Calculated properties

We ran HSE on LuCuO2 (space group R-3m) and found that its computed minimum vertical gap between the valence and conduction bands is 4.08 eV.

When the (001) ordered InSb0.5As0.5 surface (space group I-42d) is calculated with r2SCAN+rVV10, the surface energy σ is 0.75 J m⁻².

When Sc4GeS3 (space group I4/mmm) is calculated with r²SCAN, the r2SCAN resistivity of a square wire of width 8 nm at 300 K, including any spin-orbit correction is 35.4 μΩ-cm, the electron transport relaxation time τtr at 300 K (Drude model, r2SCAN, incl. any SOC correction) is 10.6 fs, the ρph(77 K) from Ziman's resistivity formula is 2.43 μΩ-cm, the unscreened plasma frequency (r2SCAN, spin-orbit corrected where applicable) is 4.59 eV, the r2SCAN phonon-limited temperature coefficient of resistivity α at 300 K with any correction for spin-orbit coupling is 0.383 % per K and the resistivity along the most resistive direction divided by that along the least resistive (r²SCAN, any spin-orbit correction included) is 1.03.

We ran r²SCAN on chalcopyrite copper gallium ditelluride and found that its κph,a (300 K, r2SCAN BTE) is 11.84 W/(m·K), its lattice thermal conductivity along the b axis at 300 K (BTE, r2SCAN) is 11.84 W/(m·K), its phonon thermal conductivity along the c axis at 300 K from r2SCAN Boltzmann transport calculations is 11.81 W/(m·K), its mean free path above which phonons carry half of the heat at 300 K (Boltzmann transport, r²SCAN) is 173.5 nm, its direction-averaged phonon thermal conductivity of the isotopically pure crystal at 300 K from the Boltzmann transport equation with r2SCAN is 12.08 W/(m·K) and its proportion of heat-carrying phonon scattering due to four-phonon interactions in an r2SCAN BTE calculation at 300 K is 15.0 %. In experiments on it, the thermal conductivity is 0.064 W/(cm K) (chalcopyrite) and the thermal conductivity is 6.7 W/(m K) (300 K, less the electrons' part, lattice part).

We ran r²SCAN on the (001) surface of scheelite-type LuVO4 (space group I41/a) and found that its surface energy σ is 0.86 J m⁻².

When Hg2SnSe4 (space group I-4) (temperature: 300, grain: 20, mass of: Hg, mass: 89.0) is calculated with Boltzmann equation in r2SCAN+rVV10, with Hg's mass set to 89, the Tr(κph)/3 at T = 300 K from the phonon Boltzmann equation at the r2SCAN level, with one atomic species assigned a different mass is 1.45 W/(m·K), the r2SCAN Boltzmann-transport lattice thermal conductivity κl along the best-conducting direction at 300 K after mass substitution on one element is 1.63 W/(m·K), the κ_lat along the lowest-conductivity axis (T = 300 K, BTE, r²SCAN, mass of one atomic species changed) is 1.10 W/(m·K), the ratio of maximum to minimum directional lattice thermal conductivity at 300 K from the Boltzmann transport equation with r2SCAN and an altered atomic mass for one element is 1.47, the isotopically pure average lattice thermal conductivity at 300 K (r2SCAN, BTE, one element's mass changed) is 1.47 W/(m·K) and the mean fractional linewidth ⟨Γ/ω⟩ at T = 300 K from the phonon BTE (r2SCAN, one element assigned a different mass) is 3.00 %.

We ran r²SCAN on Fe4GeAs3 (space group Pm) and found that its formation energy from the elements is -0.05 eV/atom.

When Tb2Te3 (terbium sesquitelluride) (space group Fddd) is calculated with an optimally tuned hybrid (remark: 4f levels left out), the computed bandgap energy is 1.55 eV.

We ran r2SCAN+rVV10 on the (001) surface of Cs2SiSe4 (space group C2/m) and found that its surface energy σ is 0.22 J m⁻².

When Sr3Al2O6 (tristrontium aluminate) (space group C2/c) is calculated with HSE (remark: without LO-TO splitting), the highest optical phonon frequency at Γ is 833 1/cm.

We ran r2SCAN+rVV10 on orthorhombic indium(II) sulfide and found that its LTC in the direction of easiest heat flow at 300 K from the phonon Boltzmann equation at the r2SCAN level is 7.94 W/(m·K).

We ran a fit to the RPA's screening (on r2SCAN's bands) on PbTi2O6 (space group C2/m) and found that its inverse screening length is 1.37 Å⁻¹.